DFT results

| Compound | Symmetry | Case | Theory | Remark | Result | experimental value |
|---|---|---|---|---|---|---|
| ordered Hf0.5Zr0.5O2 | P-4m2 | biaxially strained by -1.5% in the (001) plane, cell otherwise fixed | GW (G₀W₀@LDA) | - | theoretical direct band gap 6.273 eV | - |
| lanthanum monoselenide (LaSe) | Fm-3m | in the unit cell of LaTe | PBEsol | - | DOS within ~0.2 eV of EF 0.767 states/eV per atom; mean Fermi velocity ⟨vF⟩ 5.564 10⁵ m/s; isotropic shear modulus μ (Hill approximation) 22.58 GPa; VRH-averaged elastic modulus E 54.27 GPa; elastic stiffness constant C11 74.98 GPa; elastic stiffness constant C12 7.98 GPa | - |
| La2YTi3O9 | P-3m1 | P = 6 GPa | PET-OMat-S (machine-learned potential) | - | atomic volume 12 Å^3/atom | - |
| WAl5 | P6322 | - | PW91 | - | DOS within ~0.4 eV of EF 0.175 states/eV per atom | - |
| In2AlN3 | I-4m2 | - | PBE+D3 | - | atomic volume 14 Å^3/atom | - |
| V2SiN2S2 | P-6m2 | - | MACE-MPA-0 (machine-learned potential) | - | isotropic shear modulus μ (Hill approximation) 67.30 GPa; VRH-averaged elastic modulus E 176.5 GPa; elastic stiffness constant C11 266.0 GPa; elastic stiffness constant C12 133.3 GPa; elastic stiffness constant C13 74.67 GPa; elastic stiffness constant C33 307.2 GPa | - |
| InGaAs2 | P3m1 | - | PBE | - | E_form -0.3 eV/atom | - |
| TiTaSi2 | R-3m | - | PBEsol | - | atomic volume 16 Å^3/atom | - |
| SnGe3 | P-3m1 | +1.6% biaxial strain in the (0001) plane | HSE06 | doubtful: the step to a band edge, which was taken from another method's bands, may not hold here | theoretical energy gap 0.0 eV | - |
| TiMn4Al8 | I4/mmm | +2.25% shear strain between [110] and [001] | SevenNet-0 (machine-learned potential) | - | total energy per atom referenced to zero strain 0.916 meV/atom; stress in shear 0.894 GPa | - |
| B2 rubidium chloride | - | biaxially strained by +3% in the (111) plane | SevenNet-0+D3(BJ) (machine-learned potential) | - | atomic volume 31 Å^3/atom | unstrained RbCl (Fm-3m): volume = 35.60 Å³/atom (diffraction) |
| ordered Ta1.5Nb0.5O5 | Cm | biaxially strained by -0.75% in the (100) plane | PBEsol | - | a-axis length 7.700 Å; b lattice parameter 7.666 Å; unit-cell parameter c 6.736 Å; theoretical density 6.885 g/cc; average nearest-neighbour interatomic distance 1.920 Å; shortest center-to-vertex distance in the Nb coordination polyhedron 1.873 Å | - |
| InBi | Pmmn | - | PBEsol | - | a-axis length 5.549 Å; b lattice parameter 6.201 Å; unit-cell parameter c 3.370 Å; theoretical density 9.271 g/cc; average nearest-neighbour interatomic distance 3.101 Å | - |
| BiSbSe3 | R3m | biaxially strained by +1% in the (0001) plane | LDA | without LO-TO splitting | ω_max(Γ) 195 cm-1 | - |
| YSc6InN8 | Cmmm | biaxially strained by +3% in the (001) plane | PET-OMAD-S (machine-learned potential) | - | total energy per atom referenced to zero strain 26.96 meV/atom; average in-plane stress (σxx + σyy)/2 (tensile > 0) 11.81 GPa | - |
| Bi3SbTe6 | - | 2D sheet | rev-vdW-DF2 | - | theoretical energy gap 0.8 eV | - |